DFT-PBE gives Sn2Re2S7Se [P3m1] (remark: doubtful: it includes the strain energy of another functional's geometry) a ΔEf of -0.05 eV per atom.
DFT (r2SCAN) predicts that Sn3P2 [Pn-3m] (remark: doubtful: the k-mesh, or the interpolation on it, may be too coarse) has a DOS within ~0.2 eV of EF of 0.298 states/eV per atom.
DFT-PBEsol predicts that α-alane (AlH3) ((10-10) biaxial strain, ε = -0.75%) has a strain energy per atom of 0.470 meV per atom and an average in-plane normal stress (+ tensile, − compressive) of -0.933 GPa.
optB88-vdW predicts that GeBiGaSe4 [I-4m2] has a DOS within ~0.2 eV of EF of 0.202 states/eV per atom.
DFT (r2SCAN) predicts that NaScMn2O6 [I-42m] (remark: not the ground state) has a maximum spin magnetic moment on a single atom of 2.756 μB.
optB86b-vdW predicts that hexagonal-diamond germanium [P63/mmc] ((10-10) biaxial strain, ε = -0.8%) has a strain energy per atom of 1.442 meV per atom and an average in-plane normal stress (+ tensile, − compressive) of -1.195 GPa.
DFT (r2SCAN) predicts that a 2D slab of TaMoS4 (+1.5% in-plane biaxial strain) has a DOS within ~0.2 eV of EF of 0.374 states/eV per atom.
MACE-MPA-0 (machine-learned potential) gives CuInOS [Pmm2] a bulk modulus K of 64 GPa.
DFT (r2SCAN) predicts that L12 La3In [Pm-3m] has a cell volume per atom of 32.7 Å³ per atom. Measurements on it find a volume of 32.88 Å³/atom (diffraction).
DFT-PBE predicts that Cu2GaAlO4 [P2/m] has a shortest O–neighbor distance in the first coordination shell of 1.875 Å and a maximum first-shell bond length around oxygen of 2.023 Å.
DFT (LDA) gives NbReS2Se2 [P-6m2] ((0001) biaxial strain, ε = +3%) a theoretical band-gap energy of 0.00 eV.
MACE-MPA-0 (machine-learned potential) gives zirconium oxysulfide (ZrOS) [F-43m] a lowest zone-center optical phonon frequency (negative if imaginary) of -151.9 cm⁻¹.